Crystal & Space group & expt. & Method & Result \\
\hline
FH3Li4 & P3m1, trigonal & - & HSE06 & magnetization M 0.00 μB/atom \\
Li3O4Ta & C2/m, monoclinic & Li3O4Ta (alloy, Fm-3m): smallest direct gap = 4.95 eV (diffuse reflectance) & r2SCAN & calculated direct band gap 4.13 eV \\
LiSrBi2I & P4/nmm & - & r2SCAN+rVV10 & magnetization M 0.00 μB/atom \\
double perovskite AlO6Sr2Ta & - & - & DD-r2SCANH with spin-orbit coupling & difference between the lowest direct and fundamental band gaps (E_dir − E_g) in DD-r2SCANH 0.00 eV \\
CIn2Pb5Zr2 & R-3m, rhombohedral & - & r2SCAN, from the optical spectrum & ħω_p (Drude) 5.56 eV \\
F6TaTl & R-3, rhombohedral & - & HSE06 & calculated direct band gap 6.31 eV \\
MoNb2Si2 & C2/m, monoclinic & - & r2SCAN & E_form -0.42 eV atom⁻¹ \\
I2SeTeTh & C2/m, monoclinic & - & r2SCAN & average electron effective mass 0.81 m_0 \\
Ca2NbO6Sc & R3, rhombohedral & - & r2SCAN, harmonic & min. optical phonon freq. at Γ (DFT-r2SCAN, neg. if imag.) 161 cm^-1; maximum Γ-point phonon frequency ω_max (r²SCAN, no non-analytic term correction) 800 cm^-1; lowest cell-doubling phonon frequency (r2SCAN, negative if imaginary) 96 cm^-1; frequency of the most unstable phonon mode from r2SCAN (negative, or 0 if all modes are stable) 0 cm^-1; maximum phonon frequency (r2SCAN) 802 cm^-1; r2SCAN phonon frequency averaged over all modes 341 cm^-1 \\
INaO6Pb2 & P21/c, monoclinic & - & r2SCAN+rVV10 & density 7.94 g/cm^3; ΔE vs. competing phases -49 meV atom⁻¹; energy of cohesion 3.72 eV atom⁻¹ \\
ReTcTi & P-3m1, trigonal & - & PBEsol & magnetization M 0.00 μB/atom \\
Br3Ca2Cl3Na2 & P1, triclinic & - & r2SCAN & density 2.71 g/cm^3; ΔE vs. competing phases 16 meV atom⁻¹; energy of cohesion 3.71 eV atom⁻¹ \\
MoO3 & Cc, monoclinic & MoO3 (Pnma): volume = 12.69 Å³/atom (diffraction) & r2SCAN+rVV10 & cell volume per atom 15.9 A^3/atom \\
Br5KSn2 & I4/mcm, tetragonal & - & an independent-particle absorption spectrum (r2SCAN+rVV10, shifted to HSE06's gap) & double refraction for 589 nm light 0.123; n(589 nm) 2.38; calculated blueshift of the optical absorption onset from the electronic band gap 0.27 eV \\
Be2NiRh & Fm-3m, cubic & - & r2SCAN & E_form -0.60 eV atom⁻¹ \\
Fr2H4Mg & C2/m, monoclinic & - & r2SCAN+rVV10 & magnetization M 0.00 μB/atom \\